DFT results

Q: What does DFT-PBEsol give for V2BC (Amm2)?
A: The volume is 8.4 A^3/atom.

Task: estimate the evGW0@r²SCAN result for YAgSe2 (P-421m).
Answer: calculated energy band gap 1.95 eV

Task: estimate the DFT (r2SCAN) result for BaMn2Sn2 (I4/mmm) (+2.25% shear strain between [100] and [001]) (remark: without LO-TO splitting).
Answer: highest-frequency Γ mode without LO–TO splitting 189 cm^-1

Q: What does SCAN+rVV10 give for Ca2SiF8 (C2/m)?
A: The electron band mass is 0.58 mₑ.

Q: What does DFT (r2SCAN) give for FrK4Br5 (Immm) (+1.2% axial strain in the [010] direction)?
A: The lattice constant a is 4.750 Å, the b-axis lattice constant is 6.979 Å, the length of lattice vector c is 24.11 Å, the theoretical density is 3.237 g/cm^3, the mean distance to the closest neighbouring atom is 3.313 Å and the distance from francium to the closest atom in its first coordination shell is 3.490 Å.

Task: estimate the HISS+SOC result for Zr2PtPdAl2 (P-6m2).
Answer: electronic DOS in a window of about ±0.2 eV centered on the Fermi energy 0.481 states/eV per atom

Task: estimate the r²SCAN+rVV10 result for BaFeAsO6 (P312) (remark: not the ground state).
Answer: magnetization M 0.33 Bohr magnetons per atom

Q: What does DFT-PBEsol give for VNbWC3 (I4mm)?
A: The C33 is 686.6 GPa, the C44 is 157.3 GPa, the polycrystalline Poisson's ratio ν (Hill average) is 0.241, the longitudinal sound velocity v_l (polycrystalline) is 7.788 km/s, the polycrystalline transverse sound velocity is 4.548 km/s and the θ_D from elastic constants is 694.9 K.

Q: What does r²SCAN+rVV10 give for Co2Si (P-62m) (on the lattice of Pd2Si)?
A: The magnetization M is 1.05 Bohr magnetons per atom.

Task: estimate the hybrid DFT (HSE06) result for SnSi3 (P-4m2) (under 1 GPa pressure).
Answer: calculated energy band gap 0.74 eV

Task: estimate the DFT-PBEsol result for Be3CdTe4 (P-43m).
Answer: lowest zone-centre optic mode frequency (negative when imaginary) 62.21 cm^-1, lattice thermal conductivity (κ_xx + κ_yy + κ_zz)/3 at 300 K 11.77 W m-1 K-1 and mean κ_lat of the monoisotopic crystal at T = 300 K 12.50 W m-1 K-1

Task: estimate the hybrid DFT (HSE06) result for CsKSn2O3 (C2).
Answer: incompressibility 19 GPa

Q: What does AM05 give for SrN6 (Fddd)?
A: The calculated energy band gap is 3.50 eV.

Experiment gives ZrS2 (P-3m1) a thermal conductivity of 2.22 W/(m K).
Task: estimate the rev-vdW-DF2 result for ZrS2 (P63mc).
Answer: lattice thermal conductivity (κ_xx + κ_yy + κ_zz)/3 at 300 K 10.11 W m-1 K-1, in-plane (⊥ c) lattice thermal conductivity at 300 K 13.87 W m-1 K-1, κ_L along the c axis at 300 K 2.576 W m-1 K-1 and mean κ_lat of the monoisotopic crystal at T = 300 K 10.27 W m-1 K-1

Q: What does DFT (r2SCAN) give for Fr4Na4Te3Se (I4mm)?
A: The E_f is -1.21 eV per atom.

Task: estimate the PBEsol+D3(BJ)-ATM result for GaAlBAs3 (Imm2) (remark: doubtful).
Answer: direction-averaged optical dielectric constant 12.00 and isotropically averaged refractive index n(λ → ∞) 3.464

Task: estimate the DFT-PBEsol result for AgMnO2 (C2/m) (ε_biax = -2% in the (100) plane) (remark: not the ground state).
Answer: lowest zone-centre optic mode frequency (negative when imaginary) 76.76 cm^-1

Q: What does hybrid DFT (HSE06) give for W5Mo3 (Im-3m) (on the lattice of Ta5Mo3)?
A: The electronic DOS in a window of about ±0.2 eV centered on the Fermi energy is 0.378 states/eV per atom.

Task: estimate the HSE06+D3(BJ) result for TePBr (P3m1).
Answer: electron band mass 0.28 mₑ

Task: estimate the MS2 result for BiSbIn2O6 (Pmn21) (-1% axial strain in the [001] direction).
Answer: calculated energy band gap 2.21 eV

Task: estimate the rVV10 result for Hf5C (R-3m).
Answer: E_f -0.27 eV per atom

Task: estimate the DFT (r2SCAN) result for Sn3Ge2Si7 (Cm) (remark: doubtful: the gap is so narrow that the bands may be crossed or inverted).
Answer: calculated energy band gap 0.03 eV

Q: What does SG4 give for CaMg5P4 (P-3m1)?
A: The lowest zone-centre optic mode frequency (negative when imaginary) is 94.04 cm^-1, the direction-averaged optical dielectric constant is 8.896, the isotropically averaged refractive index n(λ → ∞) is 2.983 and the Δn (n_e − n_o) is 0.123.

Q: What does DFT-PBEsol give for WMnNiAl (F-43m) (+3% [001]/[110] shear strain)?
A: The lowest zone-centre optic mode frequency (negative when imaginary) is 175.5 cm^-1.

Task: estimate the r²SCAN0 result for Mg2ZnN2 (I4/mmm) (-3.6% biaxial strain parallel to (100), zero out-of-plane strain).
Answer: calculated energy band gap 1.88 eV

Q: What does optB88-vdW+U give for Co3IrSb4TeSe3 (R3)?
A: The hole eff. mass (directional harmonic avg.) is 0.284 mₑ.

As measured, MgMoO4 (C2/m) has a volume of 13.23 Å³/atom (293 K, diffraction).
Q: What does DFT (r2SCAN) give for MgMoO4 (I41/amd)?
A: The volume is 12.5 A^3/atom.

Task: estimate the DFT-PBEsol result for CaN2 (I4/mmm) (using the SrN2 cell parameters).
Answer: electronic DOS in a window of about ±0.2 eV centered on the Fermi energy 0.499 states/eV per atom, average electron speed at the Fermi level 4.937 10⁵ m/s, unscreened plasma energy averaged over polarisation directions 4.883 eV, ħω_p,ab 4.039 eV, Drude ħω_p (c-axis component) 6.238 eV and bulk resistivity × MFP, directional mean 11.33 10⁻¹⁶ Ω m²

Q: What does LDA (VWN) give for Sr2AuAs (R-3m) (remark: doubtful: the gap is so narrow that the bands may be inverted)?
A: The electron band mass is 0.18 mₑ.

Task: estimate the hybrid DFT (HSE06) result for Sc6AlN7 (Immm) (ε_biax = +0.8% in the (001) plane).
Answer: longest N bond length in the first coordination shell 2.264 Å and relative change in the (001) interplanar spacing -0.329 %

When unstrained Ag2CO3 (monoclinic, P21/m) is measured, the band gap is 2.5 eV.
Task: estimate the hybrid DFT (HSE06) result for Ag2CO3 (P21/m) (+0.75% [001]/[010] shear strain).
Answer: calculated energy band gap 2.06 eV

Q: What does hybrid DFT (HSE06) give for CdZn7Se2Te6 (Pmm2) (+1.6% biaxial strain in the (010) plane, other dimensions held)?
A: The calculated energy band gap is 1.77 eV.